Calculations on Fe (space group Fm-3m) with DFT (r2SCAN) yield a density of states N(E) averaged over approximately EF ± 0.2 eV of 0.797 states/eV per atom, a mean magnitude of the group velocity on the Fermi surface of 4.508 10⁵ m/s and a spin polarisation in the vicinity of the Fermi level of -66.70 %.
With DFT-LDA, we obtain for β-acetonitrile (C2H3N) (space group Cmc2_1) (+1.5% uniaxial strain parallel to [010]) a calculated VBM–CBM gap of 6.4 eV.
With DFT (PBEsol), we obtain for Au6BiPb (space group Pmm2) (using the Au6GaBi cell parameters) a density of states N(E) averaged over approximately EF ± 0.2 eV of 0.296 states/eV per atom.
With DFT (r2SCAN), we obtain for Ca3GeNi7Si (space group R-3m) (R-3m chemical order, 100% hetero-pairs) a V/N of 15 Å^3/atom.
With DFT (PBEsol), we obtain for Pd2Te (space group P6_3/mmc) a density of states N(E) averaged over approximately EF ± 0.2 eV of 0.571 states/eV per atom.
Calculations on zinc-blende CdS (space group F-43m) with DFT (r2SCAN) yield a hole effective mass mh* harmonically averaged over directions of 0.348 m_e, a G_VRH of 17.01 GPa, a VRH Young's modulus of 46.70 GPa, an elastic stiffness constant C11 of 73.29 GPa and an elastic stiffness constant C12 of 55.00 GPa. As measured, CdS (P63mc) has a Young's modulus of 41 GPa (polycrystal, 298 K). As measured, CdS (hexagonal, P63mc) has a shear modulus of 15 GPa (293 K, polycrystal average from single-crystal data). As measured, CdS (wurtzite, P63mc) has a hole mass of 0.8 m_e.
Calculations on a sheet of WMoO6 (+1% biaxial strain in its plane) with DFT (r2SCAN) yield a calculated VBM–CBM gap of 1.7 eV.
Calculations on Cr2HfN5Nb2 (space group Imm2) with DFT (r2SCAN) yield a net magnetic moment μ of 0.4 μB/atom.
Calculations on CuInTe2 (space group Pmn2_1) with hybrid DFT (HSE06) (remark: doubtful: it includes the strain energy of another functional's geometry) yield a total-energy difference E − E_I-42d of 55.16 meV/atom.
With r2SCAN+D3(BJ), we obtain for Pt3S4Se4Sn (space group P3m1) (under 1 GPa) a volume change of -3.355 %.
Calculations on Co2Fe3Mn3Ni2 (space group P4mm) with BEEF-vdW (remark: doubtful) yield a net magnetic moment μ of 1.1 μB/atom.
With MACE-MPA-0 (machine-learned potential), we obtain for Bi2SnZn (space group Pmmn) (+2% [001] uniaxial strain, lateral dimensions fixed) a strain energy per atom of 2.036 meV/atom and a σ (uniaxial, tension positive) of 1.140 GPa.
With DFT (PBEsol), we obtain for CoIr2Zr4 (space group R-3m) a calculated VBM–CBM gap of 0.0 eV.
Calculations on HfMoSe8Sn2 (space group C2/m) with rev-vdW-DF2 yield a V/N of 25 Å^3/atom.
Calculations on InO6Sc3 (space group R3) with SCAN (remark: doubtful) yield a hole effective mass mh* harmonically averaged over directions of 2.369 m_e.
Calculations on SSn (space group I4/mmm) with MACE-MPA-0 (machine-learned potential) yield a V/N of 28 Å^3/atom. When SSn (Pnma) is measured, the volume is 24.19 Å³/atom (diffraction).
With rev-vdW-DF2, we obtain for LaInS3 (space group Cmc21) a median of the optical transition energies of 5.033 eV.
With GW (G0W0 from HSE06), we obtain for InGaB2As4 (space group P1) (+1.5% biaxial strain in the (001) plane, other dimensions held) a calculated lowest direct bandgap of 0.706 eV.
With DFT-LDA, we obtain for IrTa (space group Pm-3m) an E_f of -0.2 eV atom⁻¹.
Calculations on Mo3S4Se2 (space group Cm) with HSE06+D3 yield a calculated lowest direct bandgap of 1.915 eV.
With v2-sregTM, we obtain for Co8MoNbRu4W2 (space group I4mm) (under 7.5 GPa) a density of states N(E) averaged over approximately EF ± 0.4 eV of 0.791 states/eV per atom.
With DFT (PBEsol), we obtain for CoNi4Pd (space group Pmmm) a length of lattice vector a of 2.530 Å, a b lattice parameter of 3.486 Å, a cell parameter along the c axis of 7.590 Å, a theoretical density of 9.924 g cm⁻³ and a mean NN distance of 2.423 Å.
With DFT (r2SCAN), we obtain for CrIr6Zr (space group P4/mmm) (using the VCrIr6 cell parameters) (remark: doubtful) an orbital magnetic moment μL of the most magnetic species of 0.011 Bohr magnetons.
Calculations on AuRbS2 (space group Cmcm) with hybrid DFT (HSE06) yield a calculated VBM–CBM gap of 2.0 eV.